Computed values

1. cubic CuLi2Sb (#216), temperature: 300: Boltzmann equation in PET-MAD, on a structure that the potential relaxed and DFT didn't mean lattice thermal conductivity at 300 K by the Boltzmann equation in a learned potential 4.41 W/(m K), lattice thermal conductivity in its best direction at 300 K by the Boltzmann equation in a learned potential 4.41 W/(m K), lattice thermal conductivity in its worst direction at 300 K by the Boltzmann equation in a learned potential 4.41 W/(m K), ratio of the best direction's lattice thermal conductivity to the worst's at 300 K by the Boltzmann equation in a learned potential 1.00, mean lattice thermal conductivity with one isotope of each element at 300 K by the Boltzmann equation in a learned potential 4.47 W/(m K), mean width of the phonons, as a share of their frequency, at 300 K by the Boltzmann equation in a learned potential 3.07 %
2. EuTa2WS6 (Amm2), temperature: 300: Boltzmann equation in PET-OMat, on a structure that the potential relaxed and DFT didn't mean lattice thermal conductivity at 300 K by the Boltzmann equation in a learned potential 7.86 W/(m K), lattice thermal conductivity in its best direction at 300 K by the Boltzmann equation in a learned potential 11.46 W/(m K), lattice thermal conductivity in its worst direction at 300 K by the Boltzmann equation in a learned potential 1.99 W/(m K), ratio of the best direction's lattice thermal conductivity to the worst's at 300 K by the Boltzmann equation in a learned potential 5.75, mean lattice thermal conductivity with one isotope of each element at 300 K by the Boltzmann equation in a learned potential 8.08 W/(m K), mean width of the phonons, as a share of their frequency, at 300 K by the Boltzmann equation in a learned potential 0.42 %
3. rhombohedral GaIn4N6Y (#160), temperature: 300, grain: 50: Boltzmann equation in PET-MAD, on a structure that the potential relaxed and DFT didn't mean lattice thermal conductivity at 300 K by the Boltzmann equation in a learned potential 22.03 W/(m K), lattice thermal conductivity in its best direction at 300 K by the Boltzmann equation in a learned potential 23.11 W/(m K), lattice thermal conductivity in its worst direction at 300 K by the Boltzmann equation in a learned potential 21.50 W/(m K), ratio of the best direction's lattice thermal conductivity to the worst's at 300 K by the Boltzmann equation in a learned potential 1.07, mean lattice thermal conductivity with one isotope of each element at 300 K by the Boltzmann equation in a learned potential 22.14 W/(m K), mean width of the phonons, as a share of their frequency, at 300 K by the Boltzmann equation in a learned potential 0.50 %
4. rhombohedral Ge2MgNiO6 (#146), temperature: 300: Boltzmann equation in PET-OMat, on a structure that the potential relaxed and DFT didn't mean lattice thermal conductivity at 300 K by the Boltzmann equation in a learned potential 11.61 W/(m K), lattice thermal conductivity in its best direction at 300 K by the Boltzmann equation in a learned potential 12.21 W/(m K), lattice thermal conductivity in its worst direction at 300 K by the Boltzmann equation in a learned potential 10.41 W/(m K), ratio of the best direction's lattice thermal conductivity to the worst's at 300 K by the Boltzmann equation in a learned potential 1.17, mean lattice thermal conductivity with one isotope of each element at 300 K by the Boltzmann equation in a learned potential 11.84 W/(m K), mean width of the phonons, as a share of their frequency, at 300 K by the Boltzmann equation in a learned potential 1.48 %
5. cubic ferrous orthosilicate (#227), temperature: 300: Boltzmann equation in PET-OMat, on a structure that the potential relaxed and DFT didn't mean lattice thermal conductivity at 300 K by the Boltzmann equation in a learned potential 11.66 W/(m K), lattice thermal conductivity in its best direction at 300 K by the Boltzmann equation in a learned potential 11.66 W/(m K), lattice thermal conductivity in its worst direction at 300 K by the Boltzmann equation in a learned potential 11.66 W/(m K), ratio of the best direction's lattice thermal conductivity to the worst's at 300 K by the Boltzmann equation in a learned potential 1.00, mean lattice thermal conductivity with one isotope of each element at 300 K by the Boltzmann equation in a learned potential 11.71 W/(m K), mean width of the phonons, as a share of their frequency, at 300 K by the Boltzmann equation in a learned potential 1.44 % [observed: Fe2SiO4 (Pnma): thermal conductivity = 3 W/(m K) (polycrystal, 94% dense, 295 K, quoted from Takeda et al.)]
6. trigonal AlLaO6Te (#149), temperature: 300: Boltzmann equation in PET-MAD, on a structure that the potential relaxed and DFT didn't mean lattice thermal conductivity at 300 K by the Boltzmann equation in a learned potential 8.42 W/(m K), lattice thermal conductivity in its best direction at 300 K by the Boltzmann equation in a learned potential 8.63 W/(m K), lattice thermal conductivity in its worst direction at 300 K by the Boltzmann equation in a learned potential 8.00 W/(m K), ratio of the best direction's lattice thermal conductivity to the worst's at 300 K by the Boltzmann equation in a learned potential 1.08, mean lattice thermal conductivity with one isotope of each element at 300 K by the Boltzmann equation in a learned potential 8.47 W/(m K), mean width of the phonons, as a share of their frequency, at 300 K by the Boltzmann equation in a learned potential 1.14 %
7. cubic lithium zinc phosphide (#216), temperature: 300: Boltzmann equation in PET-MAD, on a structure that the potential relaxed and DFT didn't mean lattice thermal conductivity at 300 K by the Boltzmann equation in a learned potential 9.67 W/(m K), lattice thermal conductivity in its best direction at 300 K by the Boltzmann equation in a learned potential 9.67 W/(m K), lattice thermal conductivity in its worst direction at 300 K by the Boltzmann equation in a learned potential 9.67 W/(m K), ratio of the best direction's lattice thermal conductivity to the worst's at 300 K by the Boltzmann equation in a learned potential 1.00, mean lattice thermal conductivity with one isotope of each element at 300 K by the Boltzmann equation in a learned potential 9.94 W/(m K), mean width of the phonons, as a share of their frequency, at 300 K by the Boltzmann equation in a learned potential 2.55 %
8. Li5CuSb2 (P-4m2), temperature: 300: Boltzmann equation in PET-MAD, on a structure that the potential relaxed and DFT didn't mean lattice thermal conductivity at 300 K by the Boltzmann equation in a learned potential 1.25 W/(m K), lattice thermal conductivity in its best direction at 300 K by the Boltzmann equation in a learned potential 1.29 W/(m K), lattice thermal conductivity in its worst direction at 300 K by the Boltzmann equation in a learned potential 1.16 W/(m K), ratio of the best direction's lattice thermal conductivity to the worst's at 300 K by the Boltzmann equation in a learned potential 1.11, mean lattice thermal conductivity with one isotope of each element at 300 K by the Boltzmann equation in a learned potential 1.27 W/(m K), mean width of the phonons, as a share of their frequency, at 300 K by the Boltzmann equation in a learned potential 6.25 %
9. monoclinic As7Ge5Mo5Nb (#8), temperature: 300: Boltzmann equation in PET-MAD, on a structure that the potential relaxed and DFT didn't mean lattice thermal conductivity at 300 K by the Boltzmann equation in a learned potential 9.51 W/(m K), lattice thermal conductivity in its best direction at 300 K by the Boltzmann equation in a learned potential 10.41 W/(m K), lattice thermal conductivity in its worst direction at 300 K by the Boltzmann equation in a learned potential 8.78 W/(m K), ratio of the best direction's lattice thermal conductivity to the worst's at 300 K by the Boltzmann equation in a learned potential 1.19, mean lattice thermal conductivity with one isotope of each element at 300 K by the Boltzmann equation in a learned potential 9.79 W/(m K), mean width of the phonons, as a share of their frequency, at 300 K by the Boltzmann equation in a learned potential 0.54 %
10. LiZrCoSi (F-43m), temperature: 300: Boltzmann equation in PET-MAD, on a structure that the potential relaxed and DFT didn't mean lattice thermal conductivity at 300 K by the Boltzmann equation in a learned potential 2.81 W/(m K), lattice thermal conductivity in its best direction at 300 K by the Boltzmann equation in a learned potential 2.81 W/(m K), lattice thermal conductivity in its worst direction at 300 K by the Boltzmann equation in a learned potential 2.81 W/(m K), ratio of the best direction's lattice thermal conductivity to the worst's at 300 K by the Boltzmann equation in a learned potential 1.00, mean lattice thermal conductivity with one isotope of each element at 300 K by the Boltzmann equation in a learned potential 2.84 W/(m K), mean width of the phonons, as a share of their frequency, at 300 K by the Boltzmann equation in a learned potential 2.94 %
11. orthorhombic Cu2RbTaTe4 (#40), temperature: 300: Boltzmann equation in PET-MAD, on a structure that the potential relaxed and DFT didn't mean lattice thermal conductivity at 300 K by the Boltzmann equation in a learned potential 0.30 W/(m K), lattice thermal conductivity in its best direction at 300 K by the Boltzmann equation in a learned potential 0.44 W/(m K), lattice thermal conductivity in its worst direction at 300 K by the Boltzmann equation in a learned potential 0.19 W/(m K), ratio of the best direction's lattice thermal conductivity to the worst's at 300 K by the Boltzmann equation in a learned potential 2.33, mean lattice thermal conductivity with one isotope of each element at 300 K by the Boltzmann equation in a learned potential 0.31 W/(m K), mean width of the phonons, as a share of their frequency, at 300 K by the Boltzmann equation in a learned potential 5.60 %
12. orthorhombic Ba2MgTe3 (#62), temperature: 300: Boltzmann equation in PET-MAD, on a structure that the potential relaxed and DFT didn't mean lattice thermal conductivity at 300 K by the Boltzmann equation in a learned potential 1.09 W/(m K), lattice thermal conductivity in its best direction at 300 K by the Boltzmann equation in a learned potential 1.48 W/(m K), lattice thermal conductivity in its worst direction at 300 K by the Boltzmann equation in a learned potential 0.78 W/(m K), ratio of the best direction's lattice thermal conductivity to the worst's at 300 K by the Boltzmann equation in a learned potential 1.90, mean lattice thermal conductivity with one isotope of each element at 300 K by the Boltzmann equation in a learned potential 1.15 W/(m K), mean width of the phonons, as a share of their frequency, at 300 K by the Boltzmann equation in a learned potential 1.46 %
13. monoclinic Cu2SiTe3 (#9), temperature: 300: Boltzmann equation in PET-MAD, on a structure that the potential relaxed and DFT didn't mean lattice thermal conductivity at 300 K by the Boltzmann equation in a learned potential 6.62 W/(m K), lattice thermal conductivity in its best direction at 300 K by the Boltzmann equation in a learned potential 6.97 W/(m K), lattice thermal conductivity in its worst direction at 300 K by the Boltzmann equation in a learned potential 6.06 W/(m K), ratio of the best direction's lattice thermal conductivity to the worst's at 300 K by the Boltzmann equation in a learned potential 1.15, mean lattice thermal conductivity with one isotope of each element at 300 K by the Boltzmann equation in a learned potential 6.74 W/(m K), mean width of the phonons, as a share of their frequency, at 300 K by the Boltzmann equation in a learned potential 1.27 %
14. SrFe2O4 (P21), temperature: 300: Boltzmann equation in PET-OMat, on a structure that the potential relaxed and DFT didn't mean lattice thermal conductivity at 300 K by the Boltzmann equation in a learned potential 1.34 W/(m K), lattice thermal conductivity in its best direction at 300 K by the Boltzmann equation in a learned potential 1.54 W/(m K), lattice thermal conductivity in its worst direction at 300 K by the Boltzmann equation in a learned potential 1.14 W/(m K), ratio of the best direction's lattice thermal conductivity to the worst's at 300 K by the Boltzmann equation in a learned potential 1.36, mean lattice thermal conductivity with one isotope of each element at 300 K by the Boltzmann equation in a learned potential 1.34 W/(m K), mean width of the phonons, as a share of their frequency, at 300 K by the Boltzmann equation in a learned potential 4.23 %
15. RuIrSb5Te (C2/m), temperature: 300, grain: 50: Boltzmann equation in PET-MAD, on a structure that the potential relaxed and DFT didn't (remark: without scattering by electrons) mean lattice thermal conductivity at 300 K by the Boltzmann equation in a learned potential 11.51 W/(m K), lattice thermal conductivity in its best direction at 300 K by the Boltzmann equation in a learned potential 12.31 W/(m K), lattice thermal conductivity in its worst direction at 300 K by the Boltzmann equation in a learned potential 10.70 W/(m K), ratio of the best direction's lattice thermal conductivity to the worst's at 300 K by the Boltzmann equation in a learned potential 1.15, mean lattice thermal conductivity with one isotope of each element at 300 K by the Boltzmann equation in a learned potential 11.66 W/(m K), lattice thermal conductivity along a at 300 K by the Boltzmann equation in a learned potential 11.27 W/(m K)
16. tetragonal GaN4NbZn2 (#121), temperature: 300: Boltzmann equation in PET-MAD, on a structure that the potential relaxed and DFT didn't mean lattice thermal conductivity at 300 K by the Boltzmann equation in a learned potential 61.72 W/(m K), lattice thermal conductivity in its best direction at 300 K by the Boltzmann equation in a learned potential 65.13 W/(m K), lattice thermal conductivity in its worst direction at 300 K by the Boltzmann equation in a learned potential 54.90 W/(m K), ratio of the best direction's lattice thermal conductivity to the worst's at 300 K by the Boltzmann equation in a learned potential 1.19, mean lattice thermal conductivity with one isotope of each element at 300 K by the Boltzmann equation in a learned potential 67.77 W/(m K), mean width of the phonons, as a share of their frequency, at 300 K by the Boltzmann equation in a learned potential 0.55 %